Simulation summary

| compound | symmetry | theory | volume [Å³ per atom] | lab value |
|---|---|---|---|---|
| tetragonal HfO2 | P4_2/nmc, tetragonal | PET-OMat-S (machine-learned potential) | 11.2 | HfO2 (P21/c): volume 11.53 Å³/atom (diffraction) |
| orthorhombic Cs2Te3 | Cmc2_1, orthorhombic | GGA-PBE | 47.4 | - |